Simulation summary

hexagonal-diamond Ge (P63/mmc)
functional: DFT (r2SCAN)
volume per atom: 23 A^3/atom
measured: Ge (Fd-3m): volume = 22.64 Å³/atom (298 K, diffraction)

Li$_2$SrCaMg$_2$Si$_2$N$_6$ (#5)
functional: DFT-PBEsol
volume per atom: 12 A^3/atom

AgSO$_4$ (#82)
functional: DFT (r2SCAN)
volume per atom: 14 A^3/atom

In$_2$Al$_2$GaP$_4$As (#44)
functional: PET-OMAD-S (machine-learned potential)
volume per atom: 23 A^3/atom

SrFeN$_2$ (#64)
functional: DFT-PBEsol
volume per atom: 14 A^3/atom

Cu$_2$GeSTe$_2$ (#8)
functional: PET-OMat-S (machine-learned potential)
volume per atom: 24 A^3/atom

Sr$_2$Pb$_4$I$_5$Br$_7$ (#6)
functional: r²SCAN+rVV10
volume per atom: 39 A^3/atom

Ga$_4$AsP$_2$Bi (#111)
functional: HSEsol
volume per atom: 23 A^3/atom

NiCu2Zn3 (P4/mmm)
functional: DFT-PBEsol
volume per atom: 12 A^3/atom

CrSeI (#11)
functional: r²SCAN+rVV10
volume per atom: 27 A^3/atom

Sr$_2$CaP$_4$ (#43)
functional: MACE-MPA-0 (machine-learned potential)
volume per atom: 25 A^3/atom

Fe2O3 (R-3c)
functional: CHGNet 0.3.0 (machine-learned potential)
volume per atom: 11 A^3/atom
measured: volume = 10.06 Å³/atom (diffraction)

PtCu$_2$Al (#12)
functional: DFT (r2SCAN)
volume per atom: 13 A^3/atom

Ga$_2$Te$_5$ (#87)
functional: DFT-PBEsol
volume per atom: 30 A^3/atom

Cd$_3$ZnSTe$_2$Se (#6)
functional: hybrid DFT (HSE06)
volume per atom: 30 A^3/atom

Sn$_2$SiTe$_3$S (#8)
functional: DFT (r2SCAN)
volume per atom: 36 A^3/atom

La$_2$AgSi$_2$ (#12)
functional: DFT-PBEsol
volume per atom: 23 A^3/atom

BaPt2Al2 (I4/mmm)
functional: DFT (r2SCAN)
volume per atom: 22 A^3/atom

Ga$_2$SiS (#122)
functional: vdW-DF2
volume per atom: 24 A^3/atom

Y$_2$Ag$_2$Sn (#127)
functional: PET-OMat-S (machine-learned potential)
volume per atom: 24 A^3/atom

Sn$_3$SiGe (#74)
functional: DFT (r2SCAN)
volume per atom: 29 A^3/atom

PdPtF$_8$ (#44)
functional: DFT (r2SCAN)
volume per atom: 13 A^3/atom

AcCuF$_6$ (#166)
functional: SevenNet-0 (machine-learned potential)
volume per atom: 13 A^3/atom

CsZnTlF$_4$ (#42)
functional: DFT (r2SCAN)
volume per atom: 18 A^3/atom

Ga2PBi (I-42d)
functional: PET-MAD-S 1.6 (machine-learned potential)
volume per atom: 25 A^3/atom

Sc$_4$GeTe$_4$ (#12)
functional: PET-MAD-S 1.6 (machine-learned potential)
volume per atom: 27 A^3/atom

CsBr (#194)
functional: DFT (r2SCAN)
volume per atom: 48 A^3/atom

La$_3$RhSe$_2$ (#139)
functional: PET-MAD-S 1.6 (machine-learned potential)
volume per atom: 28 A^3/atom

Co$_2$In$_3$AgCu$_4$ (#38)
functional: DFT (r2SCAN)
volume per atom: 15 A^3/atom

TiSi$_2$O$_6$ (#9)
functional: rigid-ion Morse (force field)
remark: doubtful: it relaxed to a cell whose proportions differ from the given one's by over 8%
volume per atom: 14 A^3/atom

Mg4AuO5 (I4/m)
functional: DFT (r2SCAN)
volume per atom: 10 A^3/atom

Pb$_2$AlBiO$_6$ (#225)
functional: DFT-PBEsol
volume per atom: 13 A^3/atom